Relaxed structures from a DFT study of N on O's site in SnO2 (P42/mnm)

They can include metastable forms and reference structures, such as a clean host or a free molecule. Learned potentials proposed many of the starting structures, and made any amorphous part.

A periodic cell (NO95Sn48, atomic moments summing to 0.7 μB), relaxed in r2SCAN:
144
Lattice="-9.5187 -9.5187 0 9.5187 -9.5187 0 0 -9.5187 9.6027" pbc="T T T"
N 1.438 -17.595 0
O -1.441 -15.745 0
Sn -0.002 -14.265 0
O -3.303 -12.822 0
O 1.455 -12.817 0
O -6.223 -10.963 0
O -1.455 -10.974 0
O 3.306 -10.972 0
Sn -4.747 -9.521 0
Sn 0.001 -9.518 0
Sn 4.76 -9.518 0
O -3.299 -8.063 0
O 1.455 -8.063 0
O 6.212 -8.061 0
O -6.194 -6.197 0
O -1.453 -6.213 0
O 3.306 -6.213 0
Sn -4.755 -4.755 0
Sn 0 -4.759 0
Sn 4.76 -4.758 0
O -3.306 -3.306 0
O 1.457 -3.306 0
O -1.472 -1.474 0
Sn -0.041 -0.04 0
O -0.948 -18.13 1.61
Sn -2.382 -16.661 1.603
Sn 2.401 -16.637 1.619
O -3.831 -15.2 1.599
O 0.925 -15.193 1.598
O -5.682 -13.35 1.599
O -0.928 -13.352 1.601
O 3.839 -13.348 1.605
Sn -7.141 -11.9 1.603
Sn -2.379 -11.897 1.601
Sn 2.382 -11.896 1.601
Sn 7.132 -11.905 1.608
O -8.608 -10.463 1.609
O -3.832 -10.446 1.602
O 0.926 -10.443 1.6
O 5.683 -10.445 1.601
O -5.677 -8.596 1.598
O -0.925 -8.594 1.6
O 3.835 -8.593 1.6
Sn -2.378 -7.137 1.601
Sn 2.38 -7.138 1.598
O -3.828 -5.679 1.605
O 0.926 -5.683 1.6
O -0.926 -3.836 1.601
O -1.455 -20.494 3.202
Sn 0.003 -19.034 3.205
O -3.31 -17.578 3.205
O 1.458 -17.577 3.214
O -6.212 -15.731 3.197
O -1.454 -15.733 3.2
O 3.31 -15.728 3.216
Sn -4.758 -14.277 3.201
Sn -0.001 -14.277 3.202
Sn 4.764 -14.274 3.203
O -8.06 -12.828 3.204
O -3.303 -12.822 3.201
O 1.456 -12.823 3.2
O 6.215 -12.822 3.208
O -6.214 -10.973 3.2
O -1.453 -10.973 3.199
O 3.305 -10.972 3.202
Sn -4.758 -9.52 3.203
Sn 0.001 -9.518 3.2
Sn 4.76 -9.518 3.201
O -3.305 -8.063 3.2
O 1.455 -8.064 3.194
O -1.453 -6.214 3.202
Sn 0.001 -4.759 3.201
Sn -2.376 -21.413 4.804
O 0.925 -19.963 4.805
O -0.926 -18.113 4.805
O 3.835 -18.112 4.802
Sn -2.379 -16.658 4.802
Sn 2.377 -16.66 4.811
O -3.832 -15.201 4.8
O 0.926 -15.201 4.802
O 5.686 -15.201 4.803
O -5.682 -13.351 4.8
O -0.925 -13.353 4.801
O 3.836 -13.351 4.803
O 8.594 -13.353 4.802
Sn -7.139 -11.898 4.802
Sn -2.376 -11.895 4.799
Sn 2.38 -11.898 4.801
O -3.834 -10.443 4.801
O 0.925 -10.444 4.798
O 5.685 -10.443 4.802
O -0.926 -8.594 4.798
O 3.835 -8.594 4.801
Sn -2.379 -7.14 4.801
Sn 2.377 -7.141 4.792
O 0.926 -5.683 4.801
Sn 0 -23.796 6.4
O 1.455 -22.342 6.403
O -1.453 -20.491 6.404
O 3.305 -20.49 6.401
Sn -4.758 -19.038 6.4
Sn 0.001 -19.036 6.403
Sn 4.76 -19.036 6.402
O -3.305 -17.582 6.403
O 1.455 -17.582 6.409
O 6.209 -17.578 6.398
O -6.208 -15.728 6.386
O -1.453 -15.733 6.401
O 3.306 -15.732 6.406
O 8.065 -15.733 6.403
Sn -4.755 -14.274 6.4
Sn 0.001 -14.277 6.402
Sn 4.761 -14.277 6.402
O -3.304 -12.822 6.395
O 1.459 -12.828 6.399
O 6.215 -12.822 6.402
O -1.455 -10.975 6.401
O 3.305 -10.973 6.402
Sn 0.003 -9.515 6.398
O 1.458 -8.059 6.388
O 0.925 -24.712 8.005
O -0.928 -22.871 8.001
O 3.839 -22.866 7.998
Sn -2.379 -21.416 8.001
Sn 2.382 -21.415 8.002
O -3.833 -19.965 8.002
O 0.925 -19.962 8.003
O 5.683 -19.964 8.002
O -5.677 -18.115 8.005
O -0.925 -18.112 8.003
O 3.835 -18.112 8.003
O 8.571 -18.13 7.993
Sn -2.378 -16.655 8.002
Sn 2.38 -16.657 8.005
Sn 7.137 -16.661 7.999
Sn -7.118 -16.637 7.983
O -3.828 -15.198 7.997
O 0.926 -15.202 8.003
O 5.688 -15.2 8.004
O -0.926 -13.354 8.002
O 3.837 -13.35 8.003
Sn -2.386 -11.905 7.995
Sn 2.377 -11.9 8
O 0.91 -10.464 7.994

A periodic cell (NO95Sn48, charge +3, atomic moments summing to 1.5 μB), relaxed in r2SCAN with forces of up to 0.18 eV/Å left:
144
Lattice="-9.5187 -9.5187 0 9.5187 -9.5187 0 0 -9.5187 9.6027" pbc="T T T"
O 3.271 -15.761 0.038
Sn 4.773 -14.265 0.003
O 1.453 -12.935 0.02
O 6.196 -12.834 0.02
O -6.195 -10.98 0.002
Sn 9.369 -9.63 0.003
Sn 0 -9.53 0
Sn 4.732 -9.536 0.001
O -3.326 -8.08 0.002
O 1.449 -8.076 0.009
O -1.498 -6.206 0.013
O 3.305 -6.21 0.013
Sn -0.023 -4.756 0.018
Sn 4.752 -4.753 -0.001
O 1.42 -3.267 0.006
N 1.094 -17.178 0.126
O 0.813 -16.194 0.885
O -0.98 -18.145 1.591
Sn -2.422 -16.662 1.587
O -3.828 -15.189 1.599
O -0.828 -13.471 1.6
O 3.808 -13.386 1.608
O -5.669 -13.337 1.599
Sn -7.136 -11.898 1.597
Sn -2.356 -11.933 1.598
Sn 2.362 -11.915 1.601
Sn 7.116 -11.896 1.621
O -3.799 -10.485 1.604
O 0.901 -10.486 1.601
O 5.662 -10.45 1.603
O -8.543 -10.345 1.558
O -5.637 -8.724 1.595
O -0.947 -8.626 1.598
O 3.823 -8.606 1.6
Sn -2.389 -7.159 1.604
Sn 2.371 -7.137 1.594
O -3.959 -5.775 1.629
O 0.911 -5.68 1.597
O -0.952 -3.826 1.6
Sn 2.817 -16.652 1.781
O 1.517 -17.488 3.147
O -1.435 -20.47 3.189
Sn 0.026 -19.003 3.192
O -3.307 -17.572 3.203
O -1.385 -15.76 3.164
O -6.214 -15.733 3.183
Sn -4.762 -14.276 3.196
Sn 4.801 -14.2 3.237
O -3.245 -12.857 3.206
O 1.449 -12.917 3.191
O -8.087 -12.795 3.185
O 6.226 -12.792 3.214
O -6.209 -10.981 3.198
O -1.417 -11.033 3.201
O 3.276 -10.999 3.201
Sn -4.708 -9.602 3.233
Sn -0.006 -9.526 3.197
Sn 4.741 -9.522 3.199
O -3.327 -8.087 3.201
O 1.442 -8.079 3.177
O -1.488 -6.209 3.19
Sn -0.019 -4.751 3.178
O 3.266 -15.576 3.334
Sn -0.122 -14.189 3.356
Sn 2.358 -7.146 4.749
Sn -2.367 -21.376 4.804
O 0.952 -19.919 4.785
O -0.885 -18.08 4.791
O 3.825 -18.109 4.776
Sn -2.378 -16.67 4.806
Sn 7.123 -16.66 4.793
O -3.803 -15.192 4.785
O 0.88 -15.2 4.828
O 5.676 -15.192 4.81
O -5.671 -13.342 4.789
O 3.839 -13.315 4.825
O 8.578 -13.341 4.768
Sn -7.147 -11.902 4.794
Sn -2.386 -11.867 4.825
Sn 2.367 -11.899 4.817
O -3.836 -10.455 4.843
O 0.912 -10.451 4.808
O 5.67 -10.428 4.796
O -0.934 -8.603 4.799
O 3.807 -8.594 4.789
O 0.916 -5.692 4.756
Sn 2.343 -16.665 4.872
O -0.963 -13.322 4.918
Sn -0.014 -23.809 6.32
O -6.189 -15.711 6.319
O 1.444 -22.356 6.383
O -1.458 -20.466 6.395
O 3.293 -20.504 6.402
Sn -4.794 -19.02 6.385
Sn 0.003 -19.042 6.408
Sn 4.721 -19.028 6.418
O -3.329 -17.58 6.405
O 1.442 -17.583 6.442
O 6.196 -17.593 6.39
O 8.061 -15.751 6.395
O -1.467 -15.739 6.412
O 3.283 -15.718 6.424
Sn -4.738 -14.268 6.381
Sn 4.751 -14.262 6.411
O -3.32 -12.816 6.399
O 1.433 -12.81 6.423
O 6.205 -12.802 6.385
O -1.459 -10.957 6.438
O 3.272 -10.946 6.415
Sn 0 -9.501 6.406
O 1.456 -8.028 6.407
Sn -0.003 -14.291 6.478
O -0.954 -22.844 7.885
Sn -7.058 -16.558 7.898
O 0.923 -24.706 7.958
O 3.799 -22.928 8.002
Sn -2.403 -21.399 7.974
Sn 2.367 -21.447 7.993
O -3.844 -19.955 7.964
O 0.913 -19.997 8.008
O 5.656 -19.973 8.007
O -0.939 -18.132 8.01
O 3.817 -18.113 8.015
O 8.597 -18.088 8.028
Sn -2.388 -16.669 8.008
Sn 2.378 -16.65 8.033
Sn 7.092 -16.662 7.982
O -3.877 -15.23 8.005
O 0.917 -15.207 8.045
O 5.667 -15.197 7.998
O -0.954 -13.354 8.03
O 3.836 -13.333 8.012
Sn -2.429 -11.923 7.995
Sn 2.373 -11.889 8.014
O -5.741 -18.106 8.05
O 0.959 -10.351 8.052
Sn -0.121 -23.722 9.451
O -1.506 -25.21 9.575
O -3.257 -22.375 9.595
O -1.427 -20.554 9.598
O 7.996 -20.551 9.599
O 3.279 -20.535 9.6
Sn -4.702 -19.106 9.583
O 6.206 -17.596 9.592

A periodic cell (NO95Sn48, charge +2, atomic moments summing to 0.7 μB), relaxed in r2SCAN with forces of up to 0.19 eV/Å left:
144
Lattice="-9.5187 -9.5187 0 9.5187 -9.5187 0 0 -9.5187 9.6027" pbc="T T T"
O -3.263 -12.857 -0.001
O 1.468 -12.941 0.022
O 6.214 -12.82 0.017
O -6.196 -10.979 0.005
O -1.426 -11.031 0.002
Sn 9.423 -9.559 0.016
Sn 0.006 -9.537 0.002
Sn 4.739 -9.539 0.002
O -3.308 -8.081 0.004
O 1.455 -8.081 0.01
O -6.178 -6.237 0.03
O -1.469 -6.217 0.008
O 3.308 -6.218 0.013
Sn -0.01 -4.756 0.018
Sn 4.754 -4.76 0.001
Sn -4.726 -4.749 0.003
O 1.438 -3.282 0.005
O 0.82 -16.231 0.829
O -1.007 -18.163 1.623
Sn -2.41 -16.671 1.588
O -3.827 -15.198 1.602
O -0.812 -13.493 1.585
O 3.827 -13.378 1.606
O -5.668 -13.344 1.603
Sn -7.136 -11.898 1.599
Sn -2.35 -11.941 1.595
Sn 2.373 -11.922 1.598
Sn 7.14 -11.883 1.615
O -3.798 -10.48 1.605
O 0.911 -10.49 1.602
O 5.669 -10.451 1.605
O -8.554 -10.38 1.587
O -5.651 -8.69 1.587
O -0.935 -8.629 1.601
O 3.823 -8.613 1.601
Sn -2.373 -7.155 1.603
Sn 2.376 -7.145 1.6
O -3.882 -5.73 1.624
O 0.922 -5.686 1.598
O -0.937 -3.829 1.602
Sn 2.699 -16.655 1.721
O -1.433 -20.48 3.202
Sn 0.02 -19.011 3.199
O -3.316 -17.567 3.208
O 1.502 -17.514 3.168
O -1.391 -15.758 3.174
O -6.21 -15.74 3.192
Sn -4.758 -14.284 3.199
Sn 4.805 -14.222 3.222
O -3.239 -12.867 3.202
O 1.456 -12.922 3.187
O -8.069 -12.81 3.192
O 6.228 -12.794 3.206
O -6.2 -10.983 3.199
O -1.411 -11.045 3.198
O 3.281 -11.002 3.201
Sn -4.719 -9.577 3.219
Sn 0.003 -9.533 3.2
Sn 4.747 -9.525 3.202
O -3.32 -8.079 3.195
O 1.45 -8.082 3.187
O -1.465 -6.219 3.194
Sn -0.005 -4.757 3.182
O 3.273 -15.614 3.284
Sn -0.12 -14.193 3.348
Sn -2.371 -21.388 4.803
O 0.954 -19.929 4.79
O -0.893 -18.094 4.802
O 3.827 -18.112 4.78
Sn -2.377 -16.676 4.808
O -3.801 -15.196 4.792
O 0.89 -15.198 4.819
O 5.677 -15.201 4.805
O -5.665 -13.349 4.795
O 3.841 -13.334 4.814
O 8.581 -13.346 4.766
Sn -7.136 -11.902 4.795
Sn -2.392 -11.873 4.825
Sn 2.375 -11.909 4.814
O -3.836 -10.452 4.825
O 0.914 -10.468 4.803
O 5.675 -10.435 4.799
O -0.937 -8.617 4.794
O 3.817 -8.601 4.793
Sn -2.387 -7.146 4.792
Sn 2.369 -7.146 4.773
O 0.923 -5.69 4.764
Sn 2.355 -16.665 4.852
O -0.96 -13.327 4.913
Sn -0.017 -23.798 6.329
O 1.444 -22.343 6.378
O -1.449 -20.486 6.398
O 3.3 -20.506 6.405
Sn 0.009 -19.051 6.409
Sn -4.783 -19.028 6.393
Sn 4.729 -19.035 6.412
O -3.316 -17.587 6.409
O 1.447 -17.585 6.432
O 6.188 -17.591 6.381
O -6.183 -15.736 6.358
O -1.452 -15.745 6.409
O 3.286 -15.723 6.416
O 8.054 -15.745 6.39
Sn -4.739 -14.28 6.392
Sn 4.753 -14.268 6.408
O -3.316 -12.815 6.408
O 1.444 -12.821 6.419
O 6.214 -12.817 6.388
O -1.455 -10.964 6.425
O 3.288 -10.964 6.409
Sn 0.004 -9.509 6.405
O 1.459 -8.051 6.39
Sn 0.004 -14.293 6.473
O 0.947 -24.677 7.91
O -0.94 -22.863 7.926
Sn -7.093 -16.602 7.945
O 3.822 -22.913 8.004
Sn 2.371 -21.457 7.994
Sn -2.386 -21.419 7.984
O -3.828 -19.97 7.973
O 0.921 -20 8.011
O 5.667 -19.969 8.004
O -5.712 -18.125 8.037
O -0.928 -18.137 8.01
O 3.822 -18.119 8.012
O 8.571 -18.104 7.998
Sn -2.376 -16.672 8.007
Sn 2.383 -16.659 8.028
Sn 7.091 -16.671 7.977
O -3.837 -15.216 8.004
O 0.926 -15.212 8.041
O 5.661 -15.206 7.996
O -0.939 -13.354 8.029
O 3.837 -13.338 8.011
Sn -2.402 -11.906 8.002
Sn 2.376 -11.886 8.013
O 0.955 -10.372 8.04
Sn -0.058 -23.807 9.463
N 1.145 -26.797 9.578
O -1.523 -25.221 9.567
O 3.283 -20.532 9.597
Sn -4.702 -19.097 9.584
O 6.197 -17.595 9.593
O -1.483 -11 9.6

A periodic cell (NO95Sn48, charge +5), relaxed in r2SCAN with forces of up to 0.20 eV/Å left:
144
Lattice="-9.5187 -9.5187 0 9.5187 -9.5187 0 0 -9.5187 9.6027" pbc="T T T"
O -1.432 -15.747 0
O -3.285 -12.847 0.004
O 1.461 -12.847 0.003
O 3.352 -11.079 0.002
O -6.194 -11.003 0.02
O -1.426 -11.016 0.004
Sn -4.705 -9.528 0.004
Sn 0.011 -9.534 0.009
Sn 4.607 -9.539 0.003
O -3.323 -8.043 0.001
O 6.269 -8.04 0.011
O -1.432 -6.239 0.004
Sn -4.826 -4.855 0
Sn 0.028 -4.806 0.003
O 1.398 -3.205 0.019
O -1.289 -1.791 0.012
O -8.09 -9.117 0.513
O 5.956 -10.324 1.446
O -0.965 -18.127 1.59
O 0.908 -15.314 1.59
O -3.81 -15.177 1.618
O 3.761 -13.459 1.595
O -5.639 -13.436 1.598
O -0.909 -13.421 1.618
Sn 7.098 -12.113 1.62
Sn -7.003 -12.032 1.591
Sn -2.351 -11.923 1.603
Sn 2.372 -11.932 1.615
O -3.828 -10.468 1.605
O 0.964 -10.452 1.599
O -5.7 -8.624 1.592
O -0.923 -8.615 1.591
O 3.871 -8.629 1.625
Sn -2.366 -7.146 1.592
Sn 2.406 -7.143 1.586
O -3.869 -5.708 1.605
O 1.014 -5.641 1.591
O -0.948 -3.95 1.601
Sn 2.421 -16.673 1.704
Sn -2.332 -16.484 1.694
O -1.397 -20.545 3.118
O -8.133 -12.703 3.135
O -6.26 -10.936 3.143
O 1.416 -17.674 3.187
O -3.261 -17.554 3.205
O -6.157 -15.767 3.175
Sn -4.734 -14.281 3.234
Sn 0.047 -14.276 3.229
Sn 4.721 -14.297 3.212
O -3.288 -12.823 3.212
O 1.466 -12.813 3.228
O 6.15 -12.802 3.236
O -1.411 -11.006 3.195
O 3.398 -11.013 3.17
Sn -4.729 -9.533 3.199
Sn 0.01 -9.527 3.178
Sn 4.829 -9.519 3.207
O -3.327 -8.054 3.174
O 1.454 -8.066 3.159
O -1.433 -6.232 3.182
Sn 0.03 -4.787 3.195
Sn -0.158 -18.954 3.309
O 3.3 -15.787 3.267
O -1.384 -15.744 3.292
Sn 2.395 -7.172 4.729
Sn -2.401 -7.131 4.749
Sn -2.348 -21.434 4.818
Sn 2.38 -21.37 4.79
O -3.768 -19.951 4.792
O 0.905 -19.927 4.789
O 3.833 -18.174 4.804
O -8.525 -15.172 4.774
O -3.822 -15.176 4.823
O 0.976 -15.218 4.815
O 5.685 -15.188 4.786
O -0.894 -13.366 4.83
O 3.792 -13.36 4.812
O 8.615 -13.354 4.769
O -5.717 -13.34 4.776
Sn -2.324 -11.9 4.795
Sn 2.39 -11.86 4.813
O -3.771 -10.435 4.811
O 0.936 -10.409 4.819
O -0.982 -8.617 4.757
O 3.845 -8.639 4.794
O -0.987 -18.109 4.894
Sn 2.386 -16.72 4.852
Sn -2.41 -16.637 4.866
O -6.186 -15.758 6.309
O 8.122 -15.722 6.309
Sn -0.077 -9.459 6.343
O 1.407 -8.052 6.333
Sn 0.039 -23.782 6.367
O 1.459 -22.315 6.374
O -1.427 -20.524 6.412
O 3.392 -20.527 6.432
Sn -4.734 -19.053 6.404
Sn 4.83 -19.039 6.397
O -3.335 -17.569 6.439
O 1.454 -17.602 6.434
O 6.225 -17.535 6.399
O 3.345 -15.776 6.412
O -1.437 -15.741 6.43
Sn -4.789 -14.268 6.39
Sn 0.042 -14.31 6.405
Sn 4.753 -14.276 6.372
O -3.359 -12.791 6.368
O 6.211 -12.826 6.401
O 3.297 -10.966 6.447
Sn 0.004 -19.059 6.456
O 1.399 -12.721 6.461
O -1.385 -11.024 6.491
Sn -7.096 -16.633 7.851
Sn 7.172 -16.472 7.904
O 0.913 -24.798 7.997
O 3.759 -22.97 8.009
O -0.918 -22.931 7.985
Sn -2.361 -21.44 8.007
Sn 2.371 -21.449 7.993
O -3.832 -19.981 8.006
O 0.961 -19.975 8.023
O -5.735 -18.16 8.014
O 3.869 -18.153 7.981
O -0.925 -18.132 8.028
O 8.502 -18.082 7.998
Sn -2.367 -16.66 8.018
Sn 2.404 -16.666 8.008
O -3.869 -15.219 7.996
O 1.01 -15.167 8.015
O 5.692 -15.172 7.98
O -0.931 -13.464 8.005
O 3.849 -13.417 8.017
Sn -2.402 -12.109 7.982
Sn 2.472 -11.984 8.023
O 5.963 -19.839 8.165
O 1.083 -10.083 8.22
N -8.15 -18.52 8.89
Sn -4.712 -23.826 9.599
Sn 0.026 -23.8 9.599
O 6.122 -22.398 9.598
Sn 7.69 -18.987 9.593
O 1.507 -17.611 9.601
O -6.343 -15.903 9.59
O 3.394 -15.796 9.599

A periodic cell (NO95Sn48, charge +4, atomic moments summing to 0.8 μB), relaxed in r2SCAN with forces of up to 0.37 eV/Å left:
144
Lattice="-9.5187 -9.5187 0 9.5187 -9.5187 0 0 -9.5187 9.6027" pbc="T T T"
O -1.452 -15.743 0.001
O -3.281 -12.844 0.01
O 1.465 -12.85 0.008
O 3.345 -11.063 0.007
O -6.164 -10.986 0.035
O -1.413 -11.015 0.01
Sn -4.688 -9.517 0.005
Sn 0.017 -9.529 0.022
Sn 4.632 -9.54 0.008
O 1.506 -8.084 0.003
O 6.288 -8.068 0.017
O -3.286 -8.046 0.008
O -1.423 -6.222 0.01
Sn -4.846 -4.874 0.005
Sn 0.032 -4.777 0.008
O 1.392 -3.169 0.028
O -1.325 -1.779 0.026
O -8.093 -9.022 0.585
O 5.922 -10.337 1.481
O -1.007 -18.103 1.636
O 0.898 -15.333 1.591
O -3.838 -15.16 1.605
O -5.655 -13.406 1.614
O -0.903 -13.42 1.616
O 3.771 -13.445 1.599
Sn 7.068 -12.107 1.626
Sn -7.011 -11.986 1.592
Sn -2.341 -11.922 1.609
Sn 2.374 -11.927 1.617
O -3.807 -10.469 1.612
O 0.963 -10.448 1.613
O -5.629 -8.598 1.608
O -0.91 -8.603 1.605
O 3.877 -8.609 1.618
Sn -2.355 -7.135 1.6
Sn 2.405 -7.134 1.59
O -3.865 -5.71 1.607
O 1.009 -5.63 1.596
O -0.955 -3.933 1.608
Sn 2.372 -16.764 1.664
Sn -2.364 -16.471 1.697
O -1.401 -20.549 3.122
O -8.132 -12.685 3.137
O 1.407 -17.687 3.221
O -3.278 -17.533 3.216
O -6.162 -15.752 3.178
O 3.269 -15.805 3.225
Sn -4.739 -14.269 3.237
Sn 0.055 -14.282 3.224
Sn 4.704 -14.325 3.211
O -3.284 -12.823 3.218
O 1.47 -12.815 3.225
O 6.147 -12.823 3.248
O -1.41 -11 3.203
O 3.39 -11.001 3.173
O -6.257 -10.918 3.158
Sn -4.71 -9.526 3.204
Sn 0.009 -9.516 3.2
Sn 4.826 -9.513 3.205
O -3.299 -8.056 3.187
O 1.463 -8.061 3.166
O -1.428 -6.221 3.194
Sn 0.031 -4.77 3.199
Sn -0.16 -18.96 3.313
O -1.401 -15.725 3.29
Sn 2.405 -7.163 4.739
O -0.894 -22.867 4.782
Sn -2.348 -21.441 4.821
Sn 2.38 -21.365 4.797
O -3.754 -19.947 4.784
O 0.897 -19.935 4.801
O 3.84 -18.166 4.807
Sn 2.391 -16.71 4.843
O -8.523 -15.163 4.774
O -3.834 -15.177 4.826
O 0.974 -15.213 4.821
O 5.666 -15.192 4.797
O -0.889 -13.362 4.826
O 3.778 -13.366 4.801
O -5.722 -13.338 4.784
Sn -2.321 -11.897 4.805
Sn 2.391 -11.856 4.812
O -3.772 -10.434 4.822
O 0.933 -10.418 4.822
O -0.972 -8.62 4.794
O 3.865 -8.623 4.795
Sn -2.393 -7.127 4.763
O -0.984 -18.103 4.897
Sn -2.403 -16.623 4.869
O -6.204 -15.76 6.341
O 8.1 -15.695 6.319
O 1.414 -8.055 6.308
Sn 0.052 -23.79 6.38
O 1.463 -22.314 6.383
O -1.423 -20.522 6.414
O 3.384 -20.517 6.436
Sn -4.704 -19.05 6.401
Sn 4.825 -19.032 6.407
O -3.3 -17.568 6.436
O 1.461 -17.599 6.432
O 6.192 -17.508 6.4
O 3.332 -15.759 6.414
O -1.431 -15.722 6.433
Sn -4.8 -14.28 6.4
Sn 0.048 -14.286 6.41
Sn 4.727 -14.248 6.38
O -3.362 -12.805 6.368
O 6.212 -12.826 6.406
O 3.325 -10.956 6.419
Sn -0.044 -9.485 6.386
Sn 0.006 -19.052 6.462
O 1.397 -12.696 6.465
O -1.394 -11.03 6.497
O 8.451 -18.054 7.948
Sn -7.112 -16.705 7.876
Sn 7.137 -16.452 7.907
O 0.917 -24.807 7.999
O 3.768 -22.954 8.016
O -0.91 -22.929 7.994
Sn -2.352 -21.441 8.013
Sn 2.372 -21.445 8
O -3.806 -19.984 8.01
O 0.961 -19.971 8.03
O -5.637 -18.133 7.994
O -0.911 -18.122 8.036
O 3.871 -18.138 7.996
Sn 2.4 -16.657 8.01
Sn -2.356 -16.648 8.022
O -3.865 -15.22 8.003
O 1.001 -15.159 8.02
O 5.657 -15.149 7.992
O -0.933 -13.443 8.011
O 3.81 -13.357 8.014
Sn -2.424 -12.101 7.987
Sn 2.431 -11.869 8.027
O 5.94 -19.846 8.148
O 1.064 -10.066 8.211
N -8.149 -18.406 8.89
Sn -4.754 -23.776 9.595
Sn 0.036 -23.817 9.601
O 6.11 -22.408 9.601
Sn 7.795 -18.946 9.582
O -6.349 -15.909 9.594
O 3.374 -15.767 9.601

A periodic cell (NO47Sn24, charge +5), relaxed in HSE06 with forces of up to 0.30 eV/Å left:
72
Lattice="9.5187 0 0 0 9.5187 0 0 0 9.6027" pbc="T T T"
Sn 7.712 0.068 0.018
O 6.275 1.469 0.034
O 3.233 3.093 0.002
O 8.085 3.285 0.024
Sn 0.048 4.729 0.021
Sn 4.742 4.654 0.014
O 6.147 6.141 0.021
O 1.422 6.295 0.041
O 8.191 7.737 0.034
O 3.348 7.969 0.04
Sn 4.658 9.504 0.025
O 1.447 0.41 0.512
O 5.93 8.702 1.49
O 3.849 0.888 1.63
O 8.525 0.911 1.626
O 0.976 3.782 1.604
O 5.657 3.841 1.636
O 3.805 5.504 1.609
O 8.593 5.544 1.634
Sn 7.118 6.925 1.646
Sn 2.516 6.977 1.624
Sn 2.446 2.389 1.715
Sn 7.179 2.566 1.707
O 8.149 8.007 3.142
O 3.34 8.07 3.136
Sn 4.847 0.008 3.221
O 1.416 1.378 3.164
O 6.223 1.518 3.207
Sn 0.063 4.761 3.242
O 1.408 6.351 3.178
Sn 9.358 0.1 3.308
O 3.341 3.239 3.266
O 8.135 3.3 3.291
Sn 4.742 4.753 3.266
O 6.177 6.239 3.261
O 3.836 0.838 4.814
Sn 2.379 2.299 4.797
Sn 7.083 2.428 4.835
O 1.015 3.865 4.808
O 5.688 3.895 4.827
O 3.767 5.71 4.804
O 8.644 5.699 4.819
Sn 7.213 7.146 4.83
Sn 2.382 7.24 4.823
O 5.782 8.623 4.819
O 0.898 8.677 4.827
O 8.48 0.927 4.873
O 3.355 3.259 6.335
Sn 4.843 0.005 6.42
Sn 9.437 0.057 6.422
O 1.402 1.469 6.386
O 6.186 1.536 6.446
O 8.114 3.332 6.363
Sn 0.066 4.764 6.393
Sn 4.717 4.788 6.377
O 6.17 6.243 6.392
O 1.414 6.347 6.458
O 3.372 8.048 6.493
O 8.143 8.006 6.513
Sn 2.442 2.418 7.873
Sn 7.163 2.577 7.942
O 3.824 0.866 8.014
O 8.476 0.954 8.02
O 0.976 3.806 8.028
O 5.642 3.853 8
O 3.78 5.54 8.043
O 8.601 5.555 8.015
Sn 7.124 6.929 8.004
Sn 2.468 7.032 8.033
O 5.936 8.71 8.173
O 1.098 8.968 8.255
N 1.39 0.51 8.912

A periodic cell (NO47Sn24, charge +4, net moment 1 μB), relaxed in HSE06 with forces of up to 0.68 eV/Å left:
72
Lattice="9.5187 0 0 0 9.5187 0 0 0 9.6027" pbc="T T T"
O 6.541 1.227 0.042
O 3.184 3.153 0.002
O 8.071 3.232 0.042
Sn 0.03 4.717 0.02
Sn 4.72 4.694 0.006
O 6.189 6.134 0.025
O 1.425 6.288 0.044
O 8.07 7.913 0.05
O 3.301 8.037 0.043
Sn 4.806 9.454 0.008
Sn 8.483 0.267 0.07
O 1.088 0.551 0.442
O 3.87 0.911 1.559
O 0.925 3.746 1.611
O 5.592 3.79 1.603
O 3.847 5.563 1.617
O 8.591 5.603 1.611
Sn 2.52 7.001 1.615
Sn 7.091 7.001 1.649
O 5.712 8.553 1.623
Sn 2.418 2.35 1.685
Sn 7.098 2.513 1.715
O 8.518 0.992 1.86
O 1.472 1.337 3.185
O 6.18 1.501 3.235
O 3.306 3.267 3.227
Sn 0.018 4.761 3.229
O 1.409 6.309 3.16
O 8.153 8.022 3.159
O 3.23 8.108 3.159
Sn 4.784 9.511 3.212
O 8.036 3.357 3.28
Sn 4.751 4.738 3.259
O 6.224 6.178 3.262
Sn 9.405 0.081 3.39
O 3.854 0.872 4.814
Sn 2.4 2.339 4.791
Sn 7.079 2.425 4.843
O 0.963 3.839 4.801
O 5.637 3.85 4.834
O 3.788 5.71 4.797
O 8.662 5.715 4.83
Sn 7.2 7.132 4.834
Sn 2.36 7.178 4.822
O 0.886 8.614 4.848
O 5.74 8.578 4.801
O 8.53 0.97 4.904
O 3.321 3.31 6.349
Sn 9.493 0.039 6.417
O 1.473 1.438 6.352
O 6.227 1.474 6.433
O 8.032 3.38 6.395
Sn 0.041 4.746 6.418
Sn 4.726 4.793 6.389
O 6.219 6.189 6.396
O 3.299 8.073 6.448
Sn 4.824 9.489 6.409
O 1.422 6.296 6.468
O 8.123 8.041 6.504
O 8.603 1.074 7.916
Sn 2.476 2.362 7.882
O 4.007 0.966 8.023
Sn 7.105 2.512 7.96
O 0.945 3.752 8.034
O 5.592 3.8 8.026
O 3.806 5.611 8.038
O 8.611 5.615 8.041
Sn 7.11 7.005 8.011
Sn 2.446 7.094 8.032
O 5.725 8.532 8.031
O 1.064 8.909 8.179
N 1.562 0.483 8.812
